| crystal | symmetry | case | experimental value | method | remark | calculated band gap [eV] |
|---|---|---|---|---|---|---|
| Al2Si2TeS | P2/m | - | - | r2SCAN+rVV10 | - | 1.27 |
| AgLi4Cl5 | R3m | - | - | optB88-vdW | - | 2.71 |
| Hg2Cd2MgSe5 | I-4m2 | - | - | TASK | - | 1.08 |
| VTaHf2S4Se4 | C2/m | - | - | r²SCAN | - | 0.00 |
| Ag2Sc3Cd | P4/mmm | - | - | OFR2 | - | 0.00 |
| scheelite-type CaMoO4 | I41/a | +3% biaxial strain in the (110) plane, other dimensions held | unstrained CaMoO4 (tetragonal scheelite, I41/a): band gap = 4.5 eV (single crystal, optical absorption) | rSCAN | - | 3.78 |
| Pb3SeTe2 | Immm | - | - | DD-PBE0+SOC | - | 0.00 |
| AuPd2V | P4/mmm | uniaxial strain ε = +1.5% along [100] | - | HISS+SOC | - | 0.00 |
| AuAg2 | I4/mmm | (001)-plane biaxial strain: +2% | - | HSEsol+SOC | - | 0.00 |
| Li2RbCsSe2 | P4mm | - | - | LDA | - | 2.40 |
| Zn4KP2As | P4/mmm | lattice fixed to that of RbZn4P2As | - | r²SCAN | - | 0.63 |
| Zn3Cd4S5Te2 | R3m | - | - | HSE | - | 0.51 |
| TiZnCs2Te4 | I-42m | - | - | HSE | - | 2.18 |
| NbW2CN2 | Imm2 | - | - | HSE | - | 0.00 |
| MnLaGe | P4/nmm | - | - | WC | - | 0.00 |
| AcCuSeO6 | P312 | - | - | AM05+U | - | 0.76 |
| B2 RhMn | - | - | - | r²SCAN | not the ground state | 0.00 |
| CdCaF4 | I4_1/amd | lattice fixed to that of CaZnF4 | - | r²SCAN | - | 5.25 |
| AlSiP | P3m1 | - | - | DD-PBE0 | - | 1.54 |
| 2H-tin disulfide | - | - | band gap = 2.3 eV (hexagonal) | LDA | - | 1.04 |
| Ga3In4P3As4 | R3m | uniaxial strain ε = -1.5% along [0001] | - | PBE0 | - | 1.38 |
| Ga4N2PAs | P3m1 | - | - | r2SCAN+SOC | - | 0.00 |
| NbGaPb2O6 | P4/mmm | - | - | HSE | - | 2.19 |
| lanthanum oxyorthosilicate (La2SiO5) | I4_1/amd | - | La2SiO5 (P21/c): optical gap = 4.94 eV (undoped, indirect-allowed Tauc plot, diffuse reflectance) | r²SCAN | - | 2.73 |